First-principles data

At the GGA-PBEsol level, rutile (titanium dioxide) shows an atomic volume of 10 A^3/atom. When it is measured, the volume is 10.39 Å³/atom (diffraction).

According to PBE+U, β-VSO5 [Pnma] has a largest atomic spin magnetic moment of 1.080 μ_B.

According to PBE+D3(BJ), monoclinic InSe [C2/m] (+0.75% uniaxial strain along [010]) has an atomic volume of 26 A^3/atom.

According to HSE06@PBE, GaAlAs2 [Cm] (+1.6% biaxial strain in the (100) plane) has a theoretical Eg of 1.4 eV.

At the GGA-PBE level, SnGe3 [R3m] shows an E_form of 0.1 eV/atom.

At the GGA-PBEsol level, a nanosheet of Sb3In2GaSe6Te3 shows a theoretical Eg of 0.4 eV.

According to GGA-PBEsol, Sr2WO5 [C2/m] (remark: doubtful) has an orientationally averaged effective hole mass (harmonic average) of 3.208 m_0.

At the PET-OMat-S (machine-learned potential) level, tetragonal LiZnAsO4 [I-4] shows an incompressibility of 54 GPa.

At the GW (G0W0@PBEsol) level, hexagonal Y2ScAlO6 [P-6m2] (+1% (0001) biaxial strain) shows a theoretical lowest direct bandgap of 5.552 eV.

At the GGA-PBE level, hexagonal Sr2YCo13B2 [P6/mmm] shows an atomic volume of 13 A^3/atom.

At the GGA-PBEsol level, monoclinic ordered Sn1.5Ge0.5SiN4 [Pm] (+0.75% (010) biaxial strain) shows an E(ε) − E(0) of 1.378 meV atom⁻¹ and a mean in-plane stress σ∥ (positive = tensile) of 2.345 GPa.

According to rev-vdW-DF2, hexagonal ordered Mo0.5W0.5Se2 [P-6m2] has an atomic volume of 21 A^3/atom.

According to PBE+D3(BJ), Cd2SeTe [R3m] has a lowest ω_opt(Γ) (< 0 if imaginary) of 26.95 1/cm.

According to GGA-PBEsol, trigonal Pt2HgS3 [P-3m1] (in the Pt2HgSe3 lattice) has a theoretical Eg of 0.0 eV.

According to r²SCAN, cubic cadmium titanate (CdTiO3) [Pm-3m] (in the CdZrO3 lattice) has an average nearest-neighbor distance of 2.222 Å and a mean distance d_avg of the 6 nearest atoms from the Ti site of 2.052 Å.

According to MACE-MPA-0+D3(BJ) (machine-learned potential), rhombohedral ordered ZnSn0.5Si0.5O3 [R3] has an incompressibility of 155 GPa.

At the PET-OMAD-S (machine-learned potential) level, orthorhombic TaZr2TiSi8 [Amm2] shows a lowest ω_opt(Γ) (< 0 if imaginary) of 127.2 1/cm.

According to MACE-MPA-0 (machine-learned potential), hexagonal CoCuPt [P6_3/mmc] (remark: without LO-TO splitting) has a highest optical phonon frequency at Γ of 226 1/cm.

At the r²SCAN level, rhombohedral ordered AlP0.2As0.8 [R3m] shows an orientationally averaged effective hole mass (harmonic average) of 0.307 m_0.

According to GGA-PBE, tetragonal Mn3Fe3GaGe [P4mm] has an E_form of -0.1 eV/atom.

According to rSCAN, hexagonal pentamolybdenum trisilicide (Mo5Si3) [P6_3/mcm] (ε_[0001] = -3%, uniaxial) has a DOS within ~0.4 eV of EF of 0.737 states/eV per atom.

According to SevenNet-l3i5 (machine-learned potential), L12 Ni3Pd has an atomic volume of 12 A^3/atom.

At the mBJ level, Na2CO3 [C2/m] (-1.5% biaxial strain in the (001) plane) shows a CBM effective mass of 2.98 m_0.

At the PET-MAD-S 1.6 (machine-learned potential) level, trigonal NbSiC2 [P3m1] shows a polycrystalline shear modulus in the Voigt-Reuss-Hill approximation of 103.2 GPa, an isotropic Young's modulus in the Voigt–Reuss–Hill (VRH) scheme of 263.8 GPa, an elastic tensor component C11 of 351.1 GPa, an elastic tensor component C12 of 90.32 GPa, an elastic tensor component C13 of 126.0 GPa and an elastic tensor component C33 of 409.8 GPa.